First-principles data

Y<sub>3</sub>AlO<sub>6</sub> (R3, #146) by PBEsol -> min. optical phonon freq. at Γ (imag. as negative) 159.7 cm-1
Ti<sub>2</sub>AlCu (P4mm, #99) by AM05 -> electronic density of states near the Fermi level (within about 0.2 eV) 0.772 states/eV per atom, mean Fermi speed 2.565 10⁵ m/s
cesium lead bromide (I4/mcm, #140) by MACE-MPA-0 (machine-learned potential) -> cell volume per atom 42 Å³ per atom; vs expt.: CsPbBr3 (Pnma): volume = 39.66 Å³/atom (293 K, diffraction)
Hf<sub>4</sub>Ir<sub>7</sub>Co (C2/m, #12) by r²SCAN -> electronic density of states near the Fermi level (within about 0.4 eV) 0.939 states/eV per atom
sulfur (P3<sub>2</sub>21, #154) by rev-vdW-DF2 -> cell volume per atom 23 Å³ per atom; vs expt.: S (Fddd): volume = 26.15 Å³/atom (293 K, diffraction)
Th<sub>2</sub>As<sub>2</sub>SeS (P2<sub>1</sub>/m, #11), at 3 GPa by r²SCAN -> electronic density of states near the Fermi level (within about 0.4 eV) 0.340 states/eV per atom
RbO<sub>4</sub>Cl (Cmcm, #63) by PBEsol -> formation energy from the elements -0.8 eV atom⁻¹; vs expt.: RbO4Cl (Pnma): formation enthalpy = -437.19 kJ/mol (298 K)
LaIr<sub>5</sub> (P6/mmm, #191) by PBE -> electronic density of states near the Fermi level (within about 0.2 eV) 1.323 states/eV per atom
CsPt<sub>2</sub>Te<sub>3</sub> (R-3m, #166) by PET-OMat-S+D3(BJ) (machine-learned potential) -> c<sub>44</sub> 8.92 GPa, isotropic Poisson ratio (VRH) 0.272, polycrystalline longitudinal elastic wave velocity v<sub>l</sub> 2.317 km s⁻¹, polycrystalline shear wave velocity 1.296 km s⁻¹, Debye temperature from elastic constants 135.2 K
shandite-type Ni3Sn2S2 (R-3m), -0.5% biaxial strain in the (10-10) plane by PET-OMat-S (machine-learned potential) -> strain energy E<sub>s</sub> 0.328 meV/atom, mean in-plane stress σ<sub>∥</sub> (positive = tensile) -0.648 GPa
MgCdSn<sub>2</sub>O<sub>6</sub> (R3, #146) by PET-MAD-S 1.6 (machine-learned potential) -> shear modulus (VRH average) 66.58 GPa, Young's modulus (Voigt–Reuss–Hill average) 174.3 GPa, c<sub>11</sub> 294.8 GPa, c<sub>12</sub> 139.2 GPa, c<sub>13</sub> 87.62 GPa, c<sub>33</sub> 197.1 GPa
GeSi2N4 (P21/m), -0.8% uniaxial strain along [010] by PBEsol -> cell volume per atom 11 Å³ per atom
K<sub>2</sub>PbSnBr<sub>6</sub> (P4/mmm, #123) by r2SCAN+rVV10 -> theoretical direct band gap 1.004 eV
As<sub>4</sub>Se<sub>4</sub>BrClI<sub>2</sub>, freestanding sheet by PBE (remark: doubtful: the k-points may have missed a band edge, or a crossing of bands) -> electron effective mass 0.44 m_e
SnPbSi<sub>6</sub> (R3m, #160) by LDA -> formation energy from the elements 0.2 eV atom⁻¹
HfZrTi<sub>2</sub>NbN<sub>5</sub> (Imm2, #44), +1% uniaxial strain along [010] by PET-OMAD-S (machine-learned potential) -> strain energy E<sub>s</sub> 1.741 meV/atom, axial stress under uniaxial loading (tensile positive) 5.125 GPa
lithium auride (P2/m, #10) by SCAN -> electronic density of states near the Fermi level (within about 0.2 eV) 0.258 states/eV per atom
Ag<sub>3</sub>Cu<sub>2</sub>PdSn<sub>2</sub> (R3m, #160) by MACE-MPA-0 (machine-learned potential) -> cell volume per atom 17 Å³ per atom
Mn3HgTe4 (P-43m), at 2 GPa by PBEsol -> net magnetization 1.8 μB/atom
B<sub>5</sub>N<sub>2</sub>P<sub>3</sub> (Imm2, #44), +3% biaxial strain in the (010) plane by PBE -> strain energy E<sub>s</sub> 24.57 meV/atom, mean in-plane stress σ<sub>∥</sub> (positive = tensile) 13.86 GPa
ThMn12-type SmTiFe<sub>11</sub> (Imm2, #44) by PBE -> cell parameter a 4.703 Å, cell parameter along the b axis 8.517 Å, lattice parameter c 8.533 Å
MnHfO<sub>2</sub>Br<sub>2</sub> (Pmm2, #25), +1.2% uniaxial strain along [010] by rev-vdW-DF2 -> net magnetization 0.0 μB/atom
TiWO<sub>5</sub> (Amm2, #38), +2.4% biaxial strain in the (001) plane, other dimensions held by r²SCAN -> theoretical VBM–CBM gap 0.0 eV
zincblende aluminum antimonide, -1.6% uniaxial strain along [110] by GW (G₀W₀@PBE) -> theoretical direct band gap 2.282 eV; vs expt.: unstrained AlSb (F-43m): smallest direct gap = 2.2 eV (Gamma-point gap)
Ba<sub>2</sub>TiRuO<sub>6</sub> (P4/mmm, #123) by SevenNet-l3i5 (machine-learned potential) -> Debye temperature from elastic constants 497.9 K
NbCrN<sub>2</sub> (Pmm2, #25), -1.2% uniaxial strain along [001] by WC -> electronic density of states near the Fermi level (within about 0.2 eV) 0.448 states/eV per atom, mean Fermi speed 2.776 10⁵ m/s, strain energy E<sub>s</sub> 2.419 meV/atom, axial stress under uniaxial loading (tensile positive) -6.977 GPa
Ga<sub>4</sub>P (P-43m, #215) by LDA -> electronic density of states near the Fermi level (within about 0.2 eV) 0.349 states/eV per atom
CsCuBr3 (C2221), -0.5% biaxial strain in the (010) plane by r²SCAN -> theoretical VBM–CBM gap 0.3 eV; vs expt.: unstrained CsCuBr3 (orthorhombic, face-sharing octahedral dimers, C2221): band gap = 1.8 eV (powder, 300 K, diffuse reflectance UV-Vis)
tungsten trioxide (Im-3, #204), +1.8% shear strain between [001] and [110] by PBE (remark: doubtful) -> electron effective mass 0.24 m_e; vs expt.: unstrained WO3 (P21/c): electron mass = 0.9 m_e (298 K, approximate value)
yttrium arsenide (Fm-3m, #225), on the lattice of LaAs by WC -> electronic density of states near the Fermi level (within about 0.2 eV) 0.100 states/eV per atom
molybdenum ditelluride, freestanding sheet, +1% biaxial strain in its plane by Stillinger-Weber (force field) -> strain energy E<sub>s</sub> 2.409 meV/atom, mean in-plane 2D stress (positive = tensile) 1.022 N/m
InGaAlP<sub>3</sub> (Cm, #8) by PBE -> formation energy from the elements -0.4 eV atom⁻¹